Simulation summary

| Crystal | Space group | measured | Method | Result |
|---|---|---|---|---|
| RbClO3 | R3m | volume = 17.51 Å³/atom (diffraction) | revTPSS | average volume per atom 19 Å3/atom |
| Mo₅Ge₃ | P6₃/mcm | - | BEEF-vdW | average volume per atom 16 Å3/atom |
| defect chalcopyrite ZnGa2S4 | I-4 | - | HSEsol | theoretical min. direct gap 3.53 eV |
| transjordanite (Ni₂P) | - | - | vdW-DF2 | magnetic moment per atom 0.0 μ_B/atom |